Formula & Space group & System & Method & Remark & Result & experimental value \\
\hline
CuO & P4$_2$/mmc & +2% uniaxial strain along [110] & DFT-r2SCAN & - & density of states within about 0.2 eV of the Fermi energy 0.554 states/eV per atom; mean Fermi speed 2.951 10⁵ m/s; elastic strain energy 0.260 meV atom⁻¹; stress along the uniaxial loading direction (positive for tension) 0.401 GPa & - \\
WReO6 & - & sheet, +4.8% biaxial strain in its plane & DFT-PBE & - & elastic strain energy 75.88 meV atom⁻¹; average in-plane stress σ$_{2D}$ (+ tensile, − compressive) 12.91 N/m & - \\
RhCo$_3$Pt & R3m & - & DFT-PBEsol & - & formation energy from the elements 0.07 eV per atom & - \\
GaAl$_2$N$_3$ & Cm & - & PBE0@PBE & - & calculated energy gap 5.27 eV & GaAl2N3 (alloy, P63mc): band gap = 4.87 eV (film, optical transmittance and reflectance) \\
Ge & - & 2D slab & DFT-r2SCAN & - & WF 4.88 eV & - \\
LaFeO$_2$S & P4/mmm & - & RPBE & doubtful: it includes the strain energy of another functional's geometry & formation energy from the elements -1.57 eV per atom & - \\
Ta$_2$NbP$_3$ & Amm2 & - & SevenNet-0 (machine-learned potential) & - & volume per atom 16.0 Å3/atom & - \\
Bi$_8$Se$_9$ & R$\bar{3}$m & - & rev-vdW-DF2 & - & calculated energy gap 0.00 eV & - \\
ordered Si$_{0.5}$Ge$_{0.5}$O$_2$ & P2$_1$/c & - & DFT-PBE & - & lowest optical-branch frequency at the BZ center (negative for an imaginary mode) 190.9 cm-1; average ε$_∞$ 3.934; directionally averaged long-wavelength refractive index 1.983 & - \\
LiBiTe$_2$ & R$\bar{3}$m & - & DFT-r2SCAN & - & B$_0$ 32 GPa & - \\
HfWTi$_2$O$_8$ & P$\bar{4}$m2 & +3% biaxial strain in the (110) plane & DFT-PBEsol & - & largest atomic spin magnetic moment 0.492 μB & - \\
TaNb2C3 & Immm & - & DFT (LDA) & - & unit-cell edge length a 3.127 Å; lattice constant b 4.422 Å; c-axis lattice parameter 9.385 Å; mass per unit volume 10.31 g/cm3; mean distance to the closest neighbouring atom 2.204 Å; shortest bond length from Ta to its first coordination sphere 2.197 Å & - \\
KYS$_2$ & R$\bar{3}$m & at 2 GPa & CHGNet 0.3.0+D3(BJ) (machine-learned potential) & - & volume per atom 24.2 Å3/atom & KYS2 (R-3m) at ambient pressure: volume = 25.54 Å³/atom (293 K, diffraction) \\
Heusler Co2FeIn & Fm-3m & - & DFT-PBE & - & mass per unit volume 8.985 g/cm3; mean distance to the closest neighbouring atom 2.587 Å; unit-cell edge length a 5.975 Å; In-site bond length averaged over the 8 nearest neighbours 2.587 Å & a = 5.716 Å (diffraction) \\
WMoNi5Ir & Amm2 & on the lattice of WMoRu5Ir & DFT-PBEsol & - & density of states within about 0.2 eV of the Fermi energy 1.022 states/eV per atom & - \\
TeSe5 & C2 & +1% biaxial strain in the (010) plane & DFT-PBEsol & - & elastic strain energy 1.069 meV atom⁻¹; average of the two in-plane principal stresses (tension taken as positive) 0.716 GPa & - \\
GeSiC & Imm2 & +1% biaxial strain in the (001) plane & RPBE & - & calculated energy gap 0.00 eV & - \\
V3ReS4Se4 & P3m1 & at 4 GPa & PBE+D3(BJ) & - & density of states within about 0.4 eV of the Fermi energy 0.629 states/eV per atom; spin polarization P close to the Fermi level -10.94 %; largest atomic spin magnetic moment 0.693 μB & - \\
Sc3CoBC3 & Cm & -0.75% uniaxial strain along [100] & PET-OMat-S (machine-learned potential) & - & volume per atom 11.5 Å3/atom & - \\
ThCr2Si2-type LaCo$_2$P$_2$ & - & - & DFT-PBE & - & bulk resistivity × MFP, directional mean 13.28 10⁻¹⁶ Ω m²; basal-plane resistivity scaling figure of merit (ρ$_{0λ}$) 13.47 10⁻¹⁶ Ω m²; product of resistivity and electron mean free path along the c direction 12.93 10⁻¹⁶ Ω m² & - \\
Mg$_2$PCl & R3m & - & SevenNet-l3i5+D3(BJ) (machine-learned potential) & - & volume per atom 23.9 Å3/atom & - \\
AlBN2 & P-4m2 & +2% biaxial strain in the (110) plane, other dimensions held & DFT-PBEsol & - & lowest optical-branch frequency at the BZ center (negative for an imaginary mode) 413.3 cm-1; average ε$_∞$ 4.938; directionally averaged long-wavelength refractive index 2.222 & - \\
fluorite HfO$_2$ & - & - & WC & - & volume per atom 10.7 Å3/atom & volume = 11.15 Å³/atom (diffraction) \\
Ni$_2$PtPd & C2/m & -2% biaxial strain in the (001) plane & DFT-PBEsol & - & longest center-to-vertex distance in the Pt coordination polyhedron 2.690 Å; strain perpendicular to the (001) plane 2.193 % & - \\
RhNiAl$_2$ & P4/mmm & - & SevenNet-0 (machine-learned potential) & - & lowest optical-branch frequency at the BZ center (negative for an imaginary mode) 116.6 cm-1 & - \\
SrBa$_2$F$_6$ & P$\bar{3}$m1 & - & DFT-r2SCAN & - & m$_e$* 0.51 m0 & - \\
Pb$_2$Zn$_3$P$_2$O$_2$ & I4/mmm & -3.6% uniaxial strain along [100], other dimensions held & PBE+D3(BJ) & - & mean distance to the closest neighbouring atom 2.313 Å; shortest bond length from Pb to its first coordination sphere 2.563 Å; longest center-to-vertex distance in the Pb coordination polyhedron 2.619 Å & - \\
Co$_2$NI & P$\bar{4}$m2 & - & DFT-PBE & - & elastic stiffness coefficient c$_{44}$ -8.95 GPa & - \\
CoNi$_3$Si$_8$ & Cmmm & - & rev-vdW-DF2 & - & calculated energy gap 0.00 eV & - \\
SiO$_2$ & Pna2$_1$ & +1.5% shear strain between [100] and [010] & DFT-PBEsol & - & m$_e$* 0.53 m0 & SiO2 (amorphous): electron mass = 0.5 m_e (film, tunnelling effective mass, thermally grown thin oxide, Fowler-Nordheim tunnelling) \\
Sc$_5$InN$_6$ & P4/mmm & - & DFT-PBEsol & - & modulus of rigidity (Hill average) 146.5 GPa; Young's modulus (Voigt–Reuss–Hill average) 355.1 GPa; elastic stiffness coefficient c$_{11}$ 417.0 GPa; elastic stiffness coefficient c$_{12}$ 92.33 GPa; elastic stiffness coefficient c$_{13}$ 114.8 GPa; elastic stiffness coefficient c$_{33}$ 374.5 GPa & - \\
ordered Mg$_{0.5}$Zn$_{0.5}$O & P3m1 & - & DFT-PBE & - & calculated smallest direct gap 1.821 eV & Mg0.5Zn0.5O (alloy, P63mc): band gap = 4.5 eV (film) \\